Q: What does DFT (r2SCAN) give for FLi in P63/mmc (remark: without LO-TO splitting)?
A: The top zone-centre optical mode is 452 1/cm.
Measurements on FLi (Fm-3m) find a highest zone-centre phonon of 305.2 cm⁻¹.